Within r2SCAN with HSE06 band edges, S on the Al site in Ag2AlBS4 (No. 82) (under the most favorable growth conditions for the defect) (remark: further charges may be stable) is found to have a formation energy at the VBM for charge state 0 of 2.25 eV, a formation energy at the VBM for charge state -1 of 3.30 eV, a formation energy at the VBM for charge state -2 of 5.38 eV and a formation energy at the VBM for charge state -3 of 7.45 eV.
Within r2SCAN meta-GGA, a Cu interstitial paired with Al at the Hf position in m-HfO2 is found to have a complex binding energy (isolated defects minus complex) for Al(Hf)^0 + Cu(i)^3+ → (Al(Hf)–Cu(i))^3+ of 1.24 eV, a complex binding energy (isolated defects minus complex) for Al(Hf)^0 + Cu(i)^2+ → (Al(Hf)–Cu(i))^2+ of 1.89 eV, a complex binding energy (isolated defects minus complex) for Al(Hf)^- + Cu(i)^2+ → (Al(Hf)–Cu(i))^+ of 1.45 eV, a complex binding energy (isolated defects minus complex) for Al(Hf)^- + Cu(i)^+ → (Al(Hf)–Cu(i))^0 of 1.03 eV and a complex binding energy (isolated defects minus complex) for Al(Hf)^- + Cu(i)^- → (Al(Hf)–Cu(i))^2- of 0.26 eV.
A random alloy of Ca3Ge0.762Pb0.238O (Pm-3m) was studied in r2SCAN meta-GGA, where its formation energy equals -1.74 eV atom⁻¹.
Si at the B position in Ba2MgB6O12 (No. 148) was studied in r2SCAN with HSE06 band edges, where its luminescence band width at 300 K for capture of a hole by the defect with charge -1 equals 0.95 eV.
a (10-11)-oriented Sc4IrZnGa2 surface (No. 166) (terminated by half a plane of Zn, with Sc beneath) was studied in r2SCAN meta-GGA, where its electron work function equals 3.61 eV.
Within r2SCAN meta-GGA, the (100) surface of Y3AlN (Pm-3m) (ending in YAl over Y2N and, on the other side, ending in Y2N over YAl) is found to have an average surface formation energy of 1.20 J/m² and an average tensile surface stress (τ11 + τ22)/2 of 1.6 N/m.
Ba3Au2 (R-3m) was studied in r2SCAN+rVV10, where its formation energy equals -0.59 eV atom⁻¹.
a (001)-oriented V2SiO5 surface (No. 70) (terminated by half a plane of V, with 2 O beneath) was studied in r2SCAN+U, where its occupied surface-state energy referenced to the valence band top equals 0.48 eV and its isotropic part of the surface stress tensor (positive for tension) equals -0.4 N/m.
Within r2SCAN meta-GGA, a (10-10)-oriented CaZn5 surface (No. 191) (terminated by half a plane of CaZn, with Zn beneath) is found to have an out-of-plane displacement of outer zinc atoms (positive away from the slab centre) of -0.14 angstrom and an out-of-plane displacement of outer calcium atoms (positive away from the slab centre) of -0.18 angstrom.
a (10-12)-oriented α-MnAs surface (As-terminated, with 2 Mn beneath) was studied in r2SCAN meta-GGA, where its μ_loc (topmost Mn atoms) equals 3.98 μ_B.
Within r2SCAN meta-GGA, a (01-12)-oriented Mo3Te4 surface (No. 148) (Te-terminated, with half a plane of Te and Mo beneath) is found to have an electron work function of 5.22 eV.
Within DD-RSH-CAM, a Se-site vacancy in Mg2ZnSeS2 (No. 36) is found to have a (0/2+) level relative to the valence band maximum of 2.68 eV, a (0/2+) level's depth below the conduction band minimum of 2.01 eV, a (−/0) level relative to the valence band maximum of 4.31 eV, a (−/0) level's depth below the conduction band minimum of 0.38 eV, a (2−/−) level relative to the valence band maximum of 4.48 eV and a (2−/−) level's depth below the conduction band minimum of 0.21 eV.
Within r2SCAN+rVV10, a (20-1)-oriented SbTeSe surface (No. 12) (SbTeSe-terminated, with SbTeSe beneath) is found to have an out-of-plane displacement of outer antimony atoms (positive away from the slab centre) of 0.02 angstrom, an out-of-plane displacement of outer tellurium atoms (positive away from the slab centre) of -0.03 angstrom and an out-of-plane displacement of outer selenium atoms (positive away from the slab centre) of -0.01 angstrom.
Within r2SCAN meta-GGA, N at the O position paired with Be at the Ga position in monoclinic Ga2O3 (remark: Be_Ga–N_O(+2) has rearranged away from the named sites; the host may rearrange around Be_Ga–N_O(+2); Be_Ga–N_O(+1) is lower with its parts further apart) is found to have a (+/2+) level relative to the valence band maximum of 0.78 eV.
Within r2SCAN+rVV10, a (100)-oriented Sr3Pd2Sb4 surface (No. 12) (Sr-terminated, with Pd beneath) is found to have an electron work function of 2.32 eV.
WSeS (No. 164) was studied in r2SCAN+rVV10, where its calculated min. direct gap (incl. SOC) equals 0.74 eV. Measurements on WSeS (alloy, P63/mmc) find an optical gap of 1.77 eV (1 layer, micro-photoluminescence peak).